DFT results

Q: What does PBE give for In<sub>2</sub>CTe [R3m, #160] (+1% biaxial strain in the (0001) plane)?
A: The volume per atom is 26.1 Å³ per atom.

Task: estimate the PBE result for HfO$_{6}$RuSr$_{2}$ [C2/m] (-2% equibiaxial strain in (001)).
Answer: density of states within about 0.2 eV of the Fermi energy 0.276 states/eV per atom, spin polarization near the Fermi level -98.55 %, maximum site-projected spin moment 1.395 μ_B, strain energy 8.901 meV atom⁻¹ and average in-plane stress (tensile positive) -5.311 GPa

Task: estimate the GFN1-xTB (tight binding) result for Al<sub>8</sub>P<sub>3</sub>NAs<sub>4</sub> [R3m, #160].
Answer: Hill-averaged shear modulus G<sub>H</sub> 30.13 GPa, VRH Young's modulus 78.87 GPa, second-order elastic constant C<sub>11</sub> 116.8 GPa, second-order elastic constant C<sub>12</sub> 50.31 GPa, second-order elastic constant C<sub>13</sub> 40.95 GPa and second-order elastic constant C<sub>33</sub> 120.8 GPa

Task: estimate the PBEsol result for In2AlP2As [Imm2] (-2% uniaxial strain along [010]).
Answer: lowest Γ-point phonon frequency excluding acoustic modes (imaginary reported as negative) 66.36 cm-1

Task: estimate the HSEsol result for Sc<sub>3</sub>InAl<sub>2</sub>N<sub>6</sub> [P3m1, #156] (at 2 GPa).
Answer: calculated electronic band gap 1.56 eV

Task: estimate the PBE result for AlTaO4 [C2/m].
Answer: lattice parameter along the a axis 12.27 Å, lattice constant b 3.812 Å, c 6.514 Å, calculated density 6.225 g/cc and mean NN distance 1.880 Å
As measured, it has a = 12.135, b = 3.776, c = 6.449 Å (database entry for the structure in Z. Anorg. Allg. Chem. 596, on the paper's own axes). As measured, AlTaO4 (alumotantite, Pbcn) has a density of 7.47 g/cm³.

Task: estimate the PBE result for MoVSe4 [P-6m2] (on the lattice of MoVS4).
Answer: calculated electronic band gap 0.00 eV

Task: estimate the PBE result for tetragonal BaTiO3 [P4mm] (+3% biaxial strain in the (100) plane).
Answer: calculated electronic band gap 1.85 eV
In the lab, unstrained BaTiO3 (tetragonal, P4mm) shows a band gap of 3.2 eV (approximate).

Q: What does MACE-MPA-0 (machine-learned potential) give for a nanosheet of HfVS<sub>4</sub> (+1.6% uniaxial strain in its plane, at right angles to a shortest lattice vector, other dimensions held)?
A: The strain energy is 1.853 meV atom⁻¹ and the uniaxial stress as force per unit width (positive for tension) is 1.052 N/m.

Task: estimate the PBE0@PBE result for ordered ZrS<sub>1.75</sub>Se<sub>0.25</sub> [R3m, #160].
Answer: calculated lowest direct bandgap 1.968 eV

Q: What does PET-OMat-S (machine-learned potential) give for MgAl [R-3m] (+1% uniaxial strain along [1-100])?
A: The volume per atom is 19.6 Å³ per atom.

Task: estimate the LAK result for Ni<sub>2</sub>SeO [P4/mmm, #123] (at 5 GPa).
Answer: calculated electronic band gap 0.00 eV

Q: What does r2SCAN give for Lu4Ti3O12 [R-3]?
A: The E<sub>f</sub> is -3.63 eV atom⁻¹.

Task: estimate the PBEsol result for ScAl2N3 [P3m1].
Answer: lattice parameter along the a axis 3.193 Å, c 7.953 Å, calculated density 3.333 g/cc and mean NN distance 1.925 Å

Task: estimate the PBEsol result for ZrWTe<sub>8</sub> [P422, #89].
Answer: volume per atom 28.9 Å³ per atom

Q: What does PET-OMat-S (machine-learned potential) give for Ba<sub>3</sub>HfNb<sub>2</sub>O<sub>9</sub> [P4/mmm, #123] (at 3 GPa)?
A: The volume per atom is 14.2 Å³ per atom.

Q: What does PBEsol give for FeCo<sub>4</sub>Ni [P3m1, #156] (+0.5% biaxial strain in the (0001) plane)?
A: The lattice parameter along the a axis is 2.477 Å, the c is 12.03 Å, the calculated density is 9.096 g/cc, the mean NN distance is 2.443 Å, the shortest Co nearest-neighbour distance is 2.428 Å and the longest Co bond length in the first coordination shell is 2.515 Å.

Q: What does PBEsol give for titanite-type MnSi<sub>2</sub>O<sub>5</sub> (no spin)?
A: The volume per atom is 9.5 Å³ per atom.

Task: estimate the PET-MAD-S 1.6 (machine-learned potential) result for GaAl<sub>3</sub>B<sub>2</sub>N<sub>6</sub> [P3m1, #156].
Answer: incompressibility 232 GPa

Task: estimate the HSE06 result for Pb<sub>2</sub>SnTiO<sub>6</sub> [P4mm, #99].
Answer: calculated lowest direct bandgap 3.503 eV

Q: What does PBEsol give for TiZr<sub>2</sub>SiO<sub>8</sub> [I-4, #82]?
A: The calculated electronic band gap is 3.11 eV.

Q: What does PET-OMat-S (machine-learned potential) give for YZnFeO<sub>4</sub> [R3m, #160]?
A: The second-order elastic constant C<sub>44</sub> is 61.54 GPa, the polycrystalline Poisson's ratio ν (Hill average) is 0.326, the polycrystalline longitudinal sound velocity is 6.598 km s⁻¹, the S-wave velocity of the polycrystalline material is 3.353 km s⁻¹ and the Debye temperature Θ<sub>D</sub> from the average sound velocity is 477.1 K.

Q: What does SevenNet-0 (machine-learned potential) give for ordered W<sub>0.5</sub>Mo<sub>0.5</sub>N [P3m1, #156] (remark: without LO-TO splitting)?
A: The highest optical phonon frequency at Γ is 672 cm-1.

Q: What does EAM (force field) give for TiW [Pm-3m, #221] (+0.5% biaxial strain in the (001) plane)?
A: The volume per atom is 16.6 Å³ per atom.

Task: estimate the PBEsol+SOC result for HgCd<sub>3</sub>S<sub>3</sub>Se [P3m1, #156].
Answer: calculated electronic band gap 0.27 eV

Task: estimate the PBEsol result for Ni2AuAlSb2 [R3m] (-3.6% biaxial strain in the (0001) plane).
Answer: density of states within about 0.2 eV of the Fermi energy 0.367 states/eV per atom, strain energy 20.58 meV atom⁻¹ and average in-plane stress (tensile positive) -5.364 GPa

Q: What does PBEsol give for sinoite (disilicon dinitride oxide) (-3% biaxial strain in the (010) plane)?
A: The lattice parameter along the a axis is 8.663 Å, the lattice constant b is 5.590 Å, the c is 4.722 Å, the calculated density is 2.910 g/cc, the mean NN distance is 1.657 Å and the shortest O nearest-neighbour distance is 1.623 Å.
Experimentally, Si2N2O (Cmc21) has a = 8.843, b = 5.473, c = 4.835 Å (on the paper's own axes). Experimentally, unstrained Si2N2O (sinoite, Cmc21) has a density of 2.84 g/cm³ (calculated density).

Q: What does r2SCAN+D3(BJ) give for ZnCdGaIn<sub>3</sub>O<sub>8</sub> [R3m, #160]?
A: The volume per atom is 12.6 Å³ per atom.

Q: What does SevenNet-0 (machine-learned potential) give for Ge2Si5C5 [Cm]?
A: The lowest Γ-point phonon frequency excluding acoustic modes (imaginary reported as negative) is -57.52 cm-1.

Q: What does PBE+D3 give for dipotassium sodium hexafluoroaluminate (K<sub>2</sub>NaAlF<sub>6</sub>) [Fm-3m, #225] (+0.75% biaxial strain in the (111) plane) (remark: doubtful)?
A: The m<sub>h</sub>* (harmonic average over directions) is 4.020 m0.

Task: estimate the PBE+D3 result for Ca<sub>2</sub>HgGa<sub>2</sub>O<sub>6</sub> [R-3m, #166].
Answer: conduction-band effective mass 0.23 m0

Task: estimate the LDA result for berlinite (aluminium phosphate) [P3<sub>1</sub>21, #152] (+3% uniaxial strain along [11-20], other dimensions held).
Answer: m<sub>h</sub>* (harmonic average over directions) 3.930 m0, strain energy 2.147 meV atom⁻¹ and uniaxial tensile stress (negative in compression) 1.873 GPa